SmMn2Si2 (space group I4/mmm), -3% biaxial strain in the (001) plane, other dimensions held | DFT (LDA) | magnetic moment per atom: 1.65 μ_B/atom
YAlN2 (space group R3m) | LAK | atomic volume: 14.5 Å3/atom
C54 TiSi2 (space group Fddd), ε_[010] = +2.25%, uniaxial | DFT (PBEsol) | longest Si bond length in the first coordination shell: 2.814 Å | average lateral strain: -0.132 %
cubic RbPbCl3, under an applied pressure of 2 GPa | DFT (r2SCAN) | lattice parameter a: 5.519 Å | crystallographic density Dx: 3.942 g/cm^3 | ⟨dNN⟩: 2.988 Å | minimum first-shell distance around Cl: 2.759 Å | longest Cl bond length in the first coordination shell: 2.759 Å | volume strain εV: -6.689 %
rock-salt LiCl (space group Fm-3m), +1% biaxial strain in the (110) plane | PET-OMAD-S (machine-learned potential) | elastic strain energy: 0.727 meV per atom | mean in-plane stress σ∥ (positive = tensile): 0.696 GPa
WVS2Te2 (space group P-6m2) | PBE+D3(BJ) | crystallographic density Dx: 7.633 g/cm^3 | ⟨dNN⟩: 2.546 Å | lattice parameter a: 3.265 Å | cell length c: 13.06 Å | average W-site bond length (6 nearest neighbors): 2.434 Å
NiAs-type CrTe (space group P63/mmc), +2% uniaxial strain along [11-20], other dimensions held | hybrid DFT (HSE06) | magnetic moment per atom: 2.00 μ_B/atom; vs experiment: unstrained CrTe (P63/mmc): saturation moment per atom 1.2 μB
Co5Cu (space group P-6m2), +1.5% biaxial strain in the (0001) plane | MEAM (force field) | atomic volume: 11.4 Å3/atom
ordered CdS0.5Se0.5 (space group P4/mmm) | DFT (PBEsol) | lattice parameter a: 3.905 Å | cell length c: 5.529 Å | crystallographic density Dx: 6.613 g/cm^3 | ⟨dNN⟩: 2.762 Å | minimum first-shell distance around Cd: 2.762 Å | longest Cd bond length in the first coordination shell: 2.765 Å
delta-TaN (space group Fm-3m) | SCAN | atomic volume: 10.5 Å3/atom; vs experiment: TaN (P6/mmm): volume 11.31 Å³/atom (diffraction)
CuGe2SnO5 (space group P3m1), +1.5% biaxial strain parallel to (0001), zero out-of-plane strain | rev-vdW-DF2 | D(E) averaged from about 0.2 eV below to about 0.2 eV above EF: 0.263 states/eV per atom | DOS spin polarization near EF: -35.76 % | maximum site-projected spin moment: 0.141 Bohr magnetons | elastic strain energy: 4.916 meV per atom | mean in-plane stress σ∥ (positive = tensile): 3.744 GPa
L12 ScPd3 (space group Pm-3m) | SevenNet-0 (machine-learned potential) | longitudinal sound speed in the polycrystalline material: 4.579 km/s | S-wave velocity of the polycrystalline material: 2.067 km/s | Debye temperature from elastic wave velocities: 274.4 K